Computed values

- trigonal ordered WSe1.5Te0.5 (P3m1, trigonal), -3% biaxial strain in the (0001) plane: r²SCAN+rVV10 lowest optical phonon at the zone centre (negative if imaginary) 22.22 cm⁻¹
- orthorhombic Pt3Rb2Se4 (Fmmm, orthorhombic): PET-OMat-S (machine-learned potential) lowest optical phonon at the zone centre (negative if imaginary) 43.18 cm⁻¹
- NiAu4Ag (P4/mmm), +3% shear strain between [100] and [001]: MACE-MPA-0 (machine-learned potential) lowest optical phonon at the zone centre (negative if imaginary) 40.70 cm⁻¹
- Rh3Ir (Pm-3m), -1.5% uniaxial strain along [001]: HSE lowest optical phonon at the zone centre (negative if imaginary) 165.0 cm⁻¹
- orthorhombic BiCaN (Pmmn, orthorhombic): r²SCAN lowest optical phonon at the zone centre (negative if imaginary) -53.14 cm⁻¹
- cubic GaAgMgCa (F-43m, cubic): GGA-PBEsol lowest optical phonon at the zone centre (negative if imaginary) 80.40 cm⁻¹, electron-phonon coupling constant λ 0.642, electrons' mean free path at 300 K 5.688 nm
- Cs5AuCl4 (I4/mmm): GGA-PBEsol lowest optical phonon at the zone centre (negative if imaginary) 14.66 cm⁻¹, mean electronic relative permittivity 2.825, long-wavelength refractive index (mean over directions) 1.681, birefringence (extraordinary less ordinary index) -0.042
- monoclinic Al2AgS3I (Cm, monoclinic): GGA-PBEsol lowest optical phonon at the zone centre (negative if imaginary) 28.15 cm⁻¹, mean electronic relative permittivity 5.498, long-wavelength refractive index (mean over directions) 2.345
- hexagonal Zn4YCd (P6/mmm, hexagonal): GGA-PBEsol lowest optical phonon at the zone centre (negative if imaginary) 71.23 cm⁻¹, resistivity from phonons at 300 K (in the basal plane) 27.57 μΩ cm, resistivity from phonons at 300 K (along c) 24.26 μΩ cm, electron-phonon coupling constant λ 0.720, electrons' mean free path at 300 K 4.954 nm
- orthorhombic Si2Ge3C (Imm2, orthorhombic), at 5 GPa: SevenNet-0 (machine-learned potential) (remark: doubtful: it relaxed to a cell whose proportions differ from the given one's by over 8%) lowest optical phonon at the zone centre (negative if imaginary) 95.78 cm⁻¹
- rhombohedral Pt3MgSe8 (R-3m, rhombohedral): BEEF-vdW lowest optical phonon at the zone centre (negative if imaginary) 51.89 cm⁻¹
- tetragonal AuNiY2C (P4/mmm, tetragonal): GGA-PBEsol lowest optical phonon at the zone centre (negative if imaginary) 43.65 cm⁻¹, resistivity from phonons at 300 K (in the basal plane) 34.43 μΩ cm, resistivity from phonons at 300 K (along c) 15.78 μΩ cm, electron-phonon coupling constant λ 0.439, electrons' mean free path at 300 K 4.980 nm
- NOF (P212121), at 4.5 GPa: LDA (remark: doubtful: the cells may differ in a second way, such as a distortion that only some of them made, so their differences needn't come from the stated change) lowest optical phonon at the zone centre (negative if imaginary) 29.03 cm⁻¹
- orthorhombic BAlAs2 (Pmm2, orthorhombic), -1.5% biaxial strain in the (001) plane: PET-OMat-S+D3(BJ) (machine-learned potential) lowest optical phonon at the zone centre (negative if imaginary) 53.42 cm⁻¹
- rhombohedral TiBaO3 (R3m, rhombohedral), +1% biaxial strain in the (10-10) plane: GGA-PBEsol lowest optical phonon at the zone centre (negative if imaginary) 146.4 cm⁻¹, mean lattice thermal conductivity at 300 K 5.628 W/(m K), lattice thermal conductivity across the c axis at 300 K 5.803 W/(m K), lattice thermal conductivity along the c axis at 300 K 5.279 W/(m K), mean lattice thermal conductivity at 300 K with a single isotope of each element 5.648 W/(m K); vs measured: unstrained TiBaO3 (P4mm): thermal conductivity 0.048 W/(cm K), or 4.8 W/(m K) (polycrystal, 300 K), thermal conductivity 5.5 W/(m K) (in the basal plane, 300 K, steady state), thermal conductivity 2.6 W/(m K) (single crystal, along c, 295 K, frequency-domain thermoreflectance)
- tetragonal ReK2RbO4 (I-4, tetragonal), +1.6% biaxial strain in the (001) plane: SevenNet-0 (machine-learned potential) lowest optical phonon at the zone centre (negative if imaginary) 63.13 cm⁻¹
- tetragonal Zn2SnGeBi4 (I-4, tetragonal): r²SCAN lowest optical phonon at the zone centre (negative if imaginary) 31.21 cm⁻¹
- tetragonal Mo5W2Ta (I4/mmm, tetragonal): PET-OMAD-S (machine-learned potential) lowest optical phonon at the zone centre (negative if imaginary) 117.5 cm⁻¹
- tetragonal ordered CaS0.5Se0.5 (P4/mmm, tetragonal): GGA-PBEsol lowest optical phonon at the zone centre (negative if imaginary) 98.26 cm⁻¹, mean electronic relative permittivity 5.522, mean lattice thermal conductivity at 300 K 12.67 W/(m K), lattice thermal conductivity across the c axis at 300 K 13.41 W/(m K), lattice thermal conductivity along the c axis at 300 K 11.19 W/(m K), mean lattice thermal conductivity at 300 K with a single isotope of each element 13.33 W/(m K)
- Sc3In (P63/mmc), on the lattice of Ti3In: r²SCAN lowest optical phonon at the zone centre (negative if imaginary) 82.83 cm⁻¹
- trigonal ordered Ge0.5Si2.5C (P3m1, trigonal): GGA-PBEsol lowest optical phonon at the zone centre (negative if imaginary) 69.33 cm⁻¹
- rhombohedral ordered AlAs0.5Sb0.5 (R3m, rhombohedral): PET-OMat-S (machine-learned potential) lowest optical phonon at the zone centre (negative if imaginary) 42.87 cm⁻¹, mean lattice thermal conductivity at 300 K 25.21 W/(m K), lattice thermal conductivity across the c axis at 300 K 29.06 W/(m K), mean lattice thermal conductivity at 300 K with a single isotope of each element 25.48 W/(m K)
- orthorhombic In2Ga2P3Bi (Cmm2, orthorhombic): GGA-PBEsol lowest optical phonon at the zone centre (negative if imaginary) 43.81 cm⁻¹, mean lattice thermal conductivity at 300 K 9.533 W/(m K), mean lattice thermal conductivity at 300 K with a single isotope of each element 9.615 W/(m K)
- orthorhombic NiCo4 (Immm, orthorhombic): PET-OMat-S (machine-learned potential) lowest optical phonon at the zone centre (negative if imaginary) 114.9 cm⁻¹